Calculated properties

Crystal, Space group, System, Theory, Remark, Cell volume per atom [A^3/atom], expt.
FeCoPd2, F-43m, -, DFT-PBE, -, 14, -
intermetallic AlWMo2, #10, "biaxial ε_∥ = +0.8%, (100) plane", PET-OMat-S (machine-learned potential), -, 16, -
aluminum indium gallium oxide (AlIn2GaO6), #146, "biaxial ε_∥ = -3%, (0001) plane", DFT-PBEsol, -, 11, -
Cs2SnI6, Fm-3m, -0.75% biaxial strain in the (001) plane, DFT-PBEsol, -, 43, "unstrained Cs2SnI6 (Fm-3m): volume = 43.67 Å³/atom (293 K, diffraction)"
GeBi4Te7, #164, -, rVV10, -, 35, -
Ga3AlAs3P, #38, -, DFT-r2SCAN, -, 22, -
stannite-type Cu2ZnGeS4, -, -, DFT-r2SCAN, -, 19, -
Au3In2Ag, C2/m, -, rev-vdW-DF2, -, 20, -
C15 ZrFe2, -, -, PET-OMat-S (machine-learned potential), -, 14, volume = 14.83 Å³/atom (diffraction)
intermetallic Fe2RhCo, #63, "biaxial ε_∥ = +3%, (001) plane", DFT-PBE, -, 13, -
intermetallic Fe2Co2Ni, #160, -, SevenNet-l3i5 (machine-learned potential), -, 11, -
tungsten phosphide (WP), #187, -, PET-OMat-S (machine-learned potential), -, 15, WP (Pnma): volume = 14.39 Å³/atom (diffraction)
L12 Ni3Fe, Pm-3m, +2.4% biaxial strain in the (110) plane, SevenNet-l3i5 (machine-learned potential), -, 11, unstrained Ni3Fe (Pm-3m): volume = 11.14 Å³/atom (diffraction)
HfPtSe2Te2, #10, -, DFT-r2SCAN, -, 27, -
indium oxide (In2O), #224, -, PET-MAD-S 1.6 (machine-learned potential), -, 21, -
TiCo, Pm-3m, -, DFT-r2SCAN, not the ground state, 13, -